Calculated properties

TiMoN2 (P4/mmm, no. 123) by r2SCAN → net moment 0.00 μB/atom
NiPtF6 (R-3) by the RPA on the spins' coupling (on r2SCAN+U's orbitals) (remark: too small to rank the orders) → lead of parallel spins by the RPA 0.0 meV per magnetic atom
Cu3SiO4 (Cmme, no. 67) by r2SCAN → bulk modulus 105 GPa
Ga2GeSe (I-42d, no. 122), gap: HSE06, wavelength: 589, thickness: 500 by r2SCAN+rVV10 → calculated Kane energy of the transition across the least direct gap 15.72 eV
potassium bismuth double tungstate (KBiW2O8) (C2/c, no. 15), (110) surface by r2SCAN → surface energy 0.52 J/m2
sulvanite Cu3NbTe4 (P-43m, no. 215) by r2SCAN+rVV10 → shear modulus 25 GPa, Young's modulus 62 GPa
Mn3Ni5 (Cmmm, no. 65) by r2SCAN+rVV10 → largest atomic moment 3.54 μB, magnetisation 0.76 T, size of the spin polarisation at Fermi level 52 %, lead of parallel spins over the best other order -31 meV per magnetic atom
alpha-manganese(II) molybdate by r2SCAN+U → calculated least direct gap 2.66 eV
V3Te4 (C2/m, no. 12) by r2SCAN+rVV10 → density 6.59 g/cm³, energy above competing phases 0 meV/atom, cohesive energy 4.14 eV/atom, states at Fermi level 0.18 per eV per atom
dirubidium trisulfide (Rb2S3) (Cmc21, no. 36) by HSE06 → calculated band gap 2.39 eV
Na6TeO6 (R-3) by diffusion Monte Carlo on cohesion (with LDA's fixed nodes, against r2SCAN) → correction by diffusion Monte Carlo to the cohesive energy -0.05 eV per atom
Ca3Mg2Fe(CO3)6 (P-1) by r2SCAN → density 3.02 g/cm³, energy above competing phases 4 meV/atom, cohesive energy 5.90 eV/atom
Fe2Co2Al7 (C2/m, no. 12) by r2SCAN → largest atomic moment 2.00 μB, magnetisation 0.40 T, size of the spin polarisation at Fermi level 22 %, lead of parallel spins over the best other order 18 meV per magnetic atom
CaMgAg (Pnma, no. 62) by r2SCAN → bulk modulus 42 GPa
Ti3CO2 (Fddd, no. 70), (102) surface by r2SCAN → work function 2.96 eV
V3Si2O8 (P21/c) by r2SCAN → volume 10.9 Å³/atom
AuCu3-type YSn3 by r2SCAN → net moment 0.00 μB/atom
beryllium dihydroxide (Be(OH)2) (P212121, no. 19), (001) surface by r2SCAN+rVV10 → surface energy 0.89 J/m2
ZrFeSi (Pnma, no. 62) by r2SCAN → shear modulus 97 GPa, Young's modulus 240 GPa
Tl2HgSiSe4 (I-42m) by r2SCAN → shear modulus 11 GPa, Young's modulus 30 GPa
SrLaNiRuO6 (Pc, no. 7) by r2SCAN+rVV10 → density 6.70 g/cm³, energy above competing phases -25 meV/atom, cohesive energy 5.87 eV/atom
Cs2V3O8 (P4bm) by r2SCAN → volume 18.6 Å³/atom; vs experimental value: volume 18.47 Å³/atom (294 K, diffraction)
Ba3La(CN2)2F5 (Cm, no. 8) by HSE06 → calculated least direct gap 5.34 eV, density 4.95 g/cm³, energy above competing phases 11 meV/atom
C4H4N8 (P21/c) by HSE06 → calculated least direct gap 4.26 eV
Ga4VO8 (C2/m, no. 12) by HSE06 → calculated least direct gap 3.19 eV, density 5.32 g/cm³, energy above competing phases -6 meV/atom
SnI2Cl2 (C2/c, no. 15), (11-1) surface by r2SCAN+rVV10 → surface energy 0.10 J/m2
LaRhTe (F-43m, no. 216) by the relaxation of a second structure type (r2SCAN) → calculated change of the functional's gap to the ZrBeSi-type form -0.92 eV, change of volume to the ZrBeSi-type form -3.6 %
NbBO4 (I41/amd, no. 141) by G₀W₀@r2SCAN, before the exciton → calculated band gap by G0W0, before the exciton 4.35 eV
PrNiHg (P-62m, no. 189), (10-11) surface, spin-restricted by r2SCAN → surface energy 1.09 J/m2
MnNi5 (Cmmm, no. 65) by r2SCAN → energy of formation -0.13 eV/atom
TaNiPt2 (I4/mmm) by r2SCAN → energy of formation -0.69 eV/atom
In2Te2S (Imm2, no. 44) by r2SCAN+rVV10 → volume 32.7 Å³/atom